Calculated properties

Pt3S2Se4 (C2/m, monoclinic) (-2.4% axial strain in the [010] direction) was studied in rev-vdW-DF2, where its a-axis length equals 12.29 Å, its unit-cell edge length b equals 3.619 Å, its lattice parameter c equals 8.196 Å, its volumetric mass density equals 8.846 g/cm^3, its mean nearest-neighbor separation equals 2.459 Å and its shortest S–neighbor distance in the first coordination shell equals 2.409 Å.

Within GGA-PBEsol, AgCl2Cu (P-4m2, tetragonal) (pressure: 1 GPa) is found to have an a-axis length of 3.736 Å, a lattice parameter c of 6.045 Å, a volumetric mass density of 4.768 g/cm^3, a mean nearest-neighbor separation of 2.343 Å, a shortest Cl–neighbor distance in the first coordination shell of 2.278 Å and a largest Cl–ligand distance in the first coordination shell of 2.539 Å.

Within GGA-PBEsol, ordered Mg0.75Zn0.25O (Cmmm, orthorhombic) is found to have an a-axis length of 5.971 Å, a unit-cell edge length b of 8.451 Å, a lattice parameter c of 2.992 Å, a volumetric mass density of 4.450 g/cm^3, a mean nearest-neighbor separation of 2.101 Å and a shortest Mg–neighbor distance in the first coordination shell of 2.088 Å.

B2 GdRh (pressure: 4 GPa) was studied in GGA-PBE, where its a-axis length equals 3.422 Å, its volumetric mass density equals 10.78 g/cm^3 and its mean nearest-neighbor separation equals 2.964 Å. In experiments on GdRh (Pm-3m) at ambient pressure, a = 3.435 Å (diffraction).